{"formula": "Ta2NbPt3 (100)", "sg": "Pmma", "xc": "r²SCAN", "adsorption energy of intact H2O (r²SCAN) [eV]": -0.91}
{"formula": "Sc2InN", "sg": "P6_3/mmc", "case": "neutral In-site vacancy", "xc": "r²SCAN", "net magnetic moment of the vacancy supercell relative to the pristine supercell [μB]": 1.21}
{"formula": "Cu4Hg8Ga3RhS16", "sg": "I-4", "case": "compare: elements", "xc": "LDA", "V_LDA [Å³ per atom]": 20.74, "E_form calculated within the LDA [eV atom⁻¹]": -0.346, "maximum local magnetic moment (LDA) [μB]": 0.00}
{"formula": "UFeIr2", "sg": "P4/mmm", "case": "(111) surface", "xc": "r²SCAN", "remark": "on (111), O next to U, H to Ir and U", "Ea(H2O* dissociation, r2SCAN) [eV]": 0.35, "r²SCAN co-adsorption energy of adjacent H2O fragments [eV]": -1.57, "r2SCAN saddle-point energy for H2O dissociation [eV]": -0.474}
{"formula": "Sc3Ni2Ga9", "sg": "Immm", "xc": "r²SCAN", "compression modulus [GPa]": 98}
{"formula": "Cu8V7MoO32", "sg": "P1", "xc": "r2SCAN+U+rVV10", "V/N [Å³ per atom]": 10.8}
{"formula": "β-GaO(OH)", "case": "(001) surface", "xc": "r2SCAN+rVV10", "surface formation energy [J/m^2]": 1.10}
{"formula": "trirutile Ta2VO6 (100)", "xc": "r²SCAN", "surface formation energy [J/m^2]": 1.42}
{"formula": "BeHfTe", "sg": "Cmcm", "xc": "r²SCAN", "net magnetic moment μ [μ_B/atom]": 0.00}
{"formula": "Fe3Ni2 (103)", "sg": "I4/mmm", "xc": "r²SCAN", "WF [eV]": 4.50}
{"formula": "SrMgP2O7 (011)", "sg": "P2_1/c", "xc": "r²SCAN", "surface formation energy [J/m^2]": 0.85}
{"formula": "ScNbGe", "sg": "I4/mmm", "xc": "r²SCAN", "density ρ [g/cm^3]": 6.18, "E_hull (compound itself excluded from the hull) [meV/atom]": 20, "atomisation energy per atom [eV atom⁻¹]": 5.48, "total density of states (TDOS) at EF [per eV per atom]": 0.74}
{"formula": "UMoO6", "sg": "P2_1/c", "xc": "r2SCAN+rVV10", "E_form [eV atom⁻¹]": -2.68, "experiment": "formation enthalpy -1972 kJ/mol (give or take 0.017, at 298 K, by scanning calorimetry of its decomposition)"}
{"formula": "orthorhombic MgGeN2", "sg": "Pna21", "xc": "r²SCAN", "r2SCAN high-frequency relative permittivity": 4.64}
{"formula": "Zr5O2N5", "sg": "C2/m", "xc": "r²SCAN", "E_form [eV atom⁻¹]": -2.27}
{"formula": "CeNiRh2B (111)", "sg": "P4mm", "xc": "the study of adsorption in HSE06+D4 (starting from r2SCAN's structures)", "energy of adsorption of oxygen from D4-corrected HSE06 [eV]": -1.52, "energy of adsorption of nitrogen from D4-corrected HSE06 [eV]": -1.76, "difference in adsorption energies ΔE_ads(N) − ΔE_ads(O) from D4-corrected HSE06 [eV]": -0.24}
{"formula": "La3Pd4As4", "sg": "Immm", "xc": "r²SCAN", "E_form [eV atom⁻¹]": -1.19}
{"formula": "BaTi4O9", "sg": "Pmmn", "case": "interstitial As", "xc": "r2SCAN, against HSE06's band edges", "defect donor level below the conduction band edge [eV]": 0.84, "acceptor level position above Ev [eV]": 3.59, "ionization energy of the deepest defect level, measured from the nearer band edge [eV]": 2.13}
{"formula": "Fe2Ni (111)", "sg": "Cmcm", "xc": "r²SCAN", "WF [eV]": 4.32}
{"formula": "PrMgGe", "sg": "P4/nmm", "case": "(110) surface", "xc": "r²SCAN", "surface formation energy [J/m^2]": 0.99}
{"formula": "CaSbS2Br", "sg": "C2/m", "xc": "r2SCAN+rVV10", "E_form [eV atom⁻¹]": -1.34}
{"formula": "In2AsS", "sg": "P4/mmm", "case": "(001) surface", "xc": "r²SCAN", "surface formation energy [J/m^2]": 0.43}
{"formula": "HgPt2S3", "sg": "P-3m1", "xc": "r²SCAN", "net magnetic moment μ [μ_B/atom]": 0.00}
{"formula": "Pt32F", "sg": "P-43m", "case": "without spin polarization", "xc": "r²SCAN", "theoretical energy band gap [eV]": 0.00}
{"formula": "Ti2GaN (10-10)", "sg": "P6_3/mmc", "xc": "r²SCAN", "adsorption energy of intact CO2 (r²SCAN) [eV]": -1.82}
{"formula": "CuAg", "sg": "P4/nmm", "case": "temperature: 800", "xc": "PET-MAD", "max(αa, αb, αc) − min(αa, αb, αc) for 300–800 K (MD, universal ML potential) [ppm/K]": 7.7}
{"formula": "Ag2GaAlO4", "sg": "Pc", "xc": "HSE", "E_form [eV atom⁻¹]": -1.61}
{"formula": "Zn2AlO2N", "sg": "Cmc2_1", "xc": "r²SCAN", "V/N [Å³ per atom]": 11.3}
{"formula": "SrPdGa3", "sg": "Cmcm", "xc": "LDA", "E_form [eV atom⁻¹]": -0.66}
{"formula": "chalcopyrite BeSnAs2", "xc": "r²SCAN", "density ρ [g/cm^3]": 5.18, "E_hull (compound itself excluded from the hull) [meV/atom]": -73, "atomisation energy per atom [eV atom⁻¹]": 3.45}
{"formula": "BaIn2Al2", "sg": "I4/mmm", "xc": "r2SCAN+rVV10", "compression modulus [GPa]": 50}
{"formula": "LuAuGe (10-13)", "sg": "P6_3mc", "xc": "r²SCAN", "surface formation energy [J/m^2]": 1.27}